Calculated properties

## marcasite-type FeSe2 (Pnnm)
r2SCAN+rVV10 results
volume: 16 Å³/atom
experimental value: volume = 16.58 Å³/atom (diffraction)

## hcp Cu
DFT-LDA results
remark: without LO-TO splitting
top optical phonon: 279 cm-1

## Zr8C4O (P-4m2), +1.5% biaxial strain in the (001) plane
WC results
theoretical band gap: 0.0 eV

## rock-salt MgS (Fm-3m)
DFT (PBEsol) results
mean electronic relative permittivity: 5.479
long-wavelength refractive index (mean over directions): 2.341
birefringence (extraordinary less ordinary index): 0.000
experimental value: electronic permittivity = 5.11 (rock-salt), refractive index = 2.271 (B1, at 589 nm)

## MoAgCl6 (R-3), +2% uniaxial strain along [1-100]
HSE06 hybrid DFT results
remark: doubtful
theoretical band gap: 0.8 eV

## Al2 Co6 Ir1 Ni3 (P3m1)
AM05 results
net moment: 0.8 μB/atom

## BaCaPb (P4/nmm)
N12 results
lowest optical phonon at the zone centre (negative if imaginary): 49.07 cm⁻¹

## EuAuAg (C2/m)
r2SCAN meta-GGA results
net moment: 2.4 μB/atom

## LaYbH2O4 (Pm), -1.6% biaxial strain in the (100) plane
RS-DDH results
remark: 4f levels left out
theoretical smallest direct gap: 6.362 eV
median energy of the optical transitions: 12.48 eV

## Ba2 O6 Sc1 Sr1 (Fm-3m), pressure: 4 GPa
DFT (PBEsol) results
density of states within about 0.2 eV of the Fermi level: 1.417 states/eV per atom

## Ni2Ga2Se5 (P-3m1)
r2SCAN+rVV10 results
energy of formation: -0.5 eV/atom

## Co1 Cr1 O6 Sc2 (R-3)
BEEF-vdW results
volume: 11 Å³/atom

## Ti2Si2O7 (C2/m), on the lattice of Sc2Si2O7
r2SCAN meta-GGA results
theoretical band gap: 0.4 eV

## Cu1 Nb1 O3 (R-3)
HSE06 hybrid DFT results
theoretical band gap: 2.4 eV
experimental value: Cu1 Nb1 O3 (C2/m): band gap = 1.89 eV (powder, diffuse reflectance)

## ordered Sn0.5Ge0.5S (P4/mmm)
SevenNet-l3i5 (machine-learned potential) results
volume: 23 Å³/atom

## TiRu2Al5 (Cm)
r2SCAN+rVV10 results
density of states within about 0.2 eV of the Fermi level: 0.531 states/eV per atom

## C10H6As4Te4 (Fmmm)
SCAN+rVV10 results
remark: doubtful
mean electron mass: 0.67 m_e

## Cu1 Ga2 P1 S2 (I-4m2)
r2SCAN meta-GGA results
volume: 19 Å³/atom

## fergusonite LuNbO4 (C2/c), +1.5% biaxial strain in the (001) plane
DFT (PBEsol) results
median energy of the optical transitions: 8.063 eV
energy relative to the unstrained cell: 3.103 meV/atom
mean in-plane stress, positive in tension: 2.869 GPa

## Nb1 Se6 Te2 W3 (P-6m2)
PBEsol+DMFT results
largest lasting moment of a d shell in the paramagnet: 0.276 μB
largest instantaneous moment of a d shell: 1.754 μB
mass enhancement of the quasiparticles: 1.130

## B2 CaCd (Pm-3m)
r2SCAN meta-GGA results
volume: 28 Å³/atom

## MoSnS2Se2 (C2/m), on the lattice of HfSnS2Se2
rVV10 results
density of states within about 0.2 eV of the Fermi level: 0.425 states/eV per atom
shear modulus (Hill average): 14.72 GPa
Young's modulus (Hill average): 35.55 GPa
Poisson's ratio (Hill average): 0.207

## Ba2MgB2O6 (R-3m)
SOGGA results
volume: 12 Å³/atom
experimental value: volume = 12.38 Å³/atom (diffraction)

## Al1 Ce1 Ga3 Ni1 (Cmcm)
MS1 results
theoretical band gap: 0.0 eV